Simulation summary

DFT-PBEsol run on CoIrNb2Pt8 in P-4m2 finished: cell volume per atom = 15.9 Å³ per atom
PET-OMat-S (machine-learned potential) run on Mn2SnPb3 in Fmm2 finished: cell volume per atom = 23.1 Å³ per atom
r2SCAN+rVV10 run on Cs2F6KMo in Fm-3m finished: cell volume per atom = 19.0 Å³ per atom
DFT-r2SCAN run on GaSc5Te4 in I4/m finished: cell volume per atom = 24.9 Å³ per atom
OFR2 run on AsGa5InSb5 in P3m1 finished: cell volume per atom = 28.2 Å³ per atom
r2SCAN+D3(BJ) run on 2H-Se2Ta in P63/mmc, +2.4% [1-100] uniaxial strain finished: cell volume per atom = 22.6 Å³ per atom [experiment: unstrained Se2Ta (P63/mmc): volume = 21.58 Å³/atom (diffraction)]
DFT-PBEsol run on SnYZn in P63/mmc, under biaxial strain of -0.5% in the (0001) plane finished: cell volume per atom = 21.6 Å³ per atom
HISS+SOC run on fluorite-type AuIn2 finished: cell volume per atom = 23.1 Å³ per atom [experiment: volume = 22.91 Å³/atom (diffraction)]
DFT-r2SCAN run on Pt3Sn in Pmmn finished: cell volume per atom = 16.4 Å³ per atom [experiment: Pt3Sn (Pm-3m): volume = 16.00 Å³/atom (diffraction)]
PET-OMAD-S (machine-learned potential) run on C3Ge3Si4 in Cm, 16 GPa finished: cell volume per atom = 12.7 Å³ per atom
vdW-DF2 run on O2SrZn in R-3m, under biaxial strain of +1% in the (10-10) plane finished: cell volume per atom = 20.4 Å³ per atom [experiment: unstrained O2SrZn (Pnma): volume = 13.90 Å³/atom (diffraction)]
PBEsol+D3(BJ) run on AsSi in Pnnm, 8 GPa finished: cell volume per atom = 17.6 Å³ per atom